DFT results

| Compound | Space group | System | Functional | Remark | Highest zone-center phonon frequency [cm-1] | experiment |
|---|---|---|---|---|---|---|
| ScAl2Si | I4/mmm | - | r2SCAN meta-GGA | without LO-TO splitting | 354 | - |
| ZrCr5Ga2 | P-4m2 | - | MACE-MPA-0 (machine-learned potential) | without LO-TO splitting | 246 | - |
| NaGaO2 | R-3m | +3% biaxial strain in the (0001) plane, other dimensions held | HSE06 hybrid DFT | without LO-TO splitting | 552 | - |
| RbKCa2As2 | P4mm | - | r2SCAN meta-GGA | without LO-TO splitting | 227 | - |
| CaAgI5Br | P1 | lattice fixed to that of SrAgI5Br | DFT (PBEsol) | without LO-TO splitting | 162 | - |
| W2RhCuAl8 | P312 | - | DFT (PBEsol) | without LO-TO splitting | 381 | - |
| LaY4Au | P4/mmm | - | HSE06 hybrid DFT | doubtful: it relaxed to a cell whose proportions differ from the given one's by over 8%; without LO-TO splitting | 146 | - |
| 1T-hafnium disulfide | P-3m1 | +2.4% [1-100] uniaxial strain | rev-vdW-DF2 | without LO-TO splitting | 323 | unstrained HfS2 (P-3m1): highest zone-centre phonon 338 cm⁻¹ (Raman at room temperature) |